Calculations on Ge5Si3 [P3m1] with DFT-PBE (remark: without LO-TO splitting) yield a top zone-centre optical mode of 459 1/cm.
Calculations on tetragonal SiS2 [I-42d] (-0.8% biaxial strain parallel to (001)) with revPBE+D3(BJ) (remark: doubtful: it relaxed to a cell whose proportions differ from the given one's by over 8%; without LO-TO splitting) yield a top zone-centre optical mode of 553 1/cm. Measurements on unstrained SiS2 (bulk chain structure of edge-sharing tetrahedra, Ibam) find a highest zone-centre phonon of 630 cm⁻¹ (Raman).
With GFN1-xTB (tight binding), we obtain for ordered Ge0.125Si0.875 [P-43m] (-1.5% biaxial strain parallel to (001)) (remark: without LO-TO splitting) a top zone-centre optical mode of 453 1/cm.
With MACE-MPA-0 (machine-learned potential), we obtain for ordered Si0.5Sn0.5 [Fm-3m] ((001)-plane biaxial strain: +1.5%, cell clamped out of plane) (remark: without LO-TO splitting) a top zone-centre optical mode of 177 1/cm.
With PET-MAD-S 1.6 (machine-learned potential), we obtain for GeNb3C3Sn [Pm] (remark: without LO-TO splitting) a top zone-centre optical mode of 734 1/cm.
Calculations on L12 NbRu3 (-0.8% biaxial strain parallel to (001)) with DFT-r2SCAN (remark: without LO-TO splitting) yield a top zone-centre optical mode of 207 1/cm.
With PET-OMAD-S (machine-learned potential), we obtain for TiTa [Cmmm] (-2.4% uniaxial strain along [100]) (remark: without LO-TO splitting) a top zone-centre optical mode of 179 1/cm.
With DFT-PBEsol, we obtain for CaSrSn2O6 [P4/mmm] (at 4 GPa) (remark: without LO-TO splitting) a top zone-centre optical mode of 842 1/cm.
Calculations on NbSi3C4 [P3m1] with DFT-PBEsol (remark: without LO-TO splitting) yield a top zone-centre optical mode of 831 1/cm.
Calculations on ordered Sc0.25Al0.75N [Pmm2] (in the GaAl3N4 lattice) with PET-MAD-S 1.6 (machine-learned potential) (remark: without LO-TO splitting) yield a top zone-centre optical mode of 825 1/cm.
With MACE-MPA-0 (machine-learned potential), we obtain for Heusler Rh2CuSn ((001)-plane biaxial strain: +3.6%, cell clamped out of plane) (remark: without LO-TO splitting) a top zone-centre optical mode of 153 1/cm.
Calculations on In3AsSb2 [Imm2] (uniaxially strained by +0.75% along [100]) with DFT-PBEsol (remark: without LO-TO splitting) yield a top zone-centre optical mode of 205 1/cm.